Benchmark for C26H20N2 (C2)

Volume: calculated: r2SCAN+rVV10 9.18 Å³/atom | expt.: 9.93 Å³/atom (150 K, diffraction)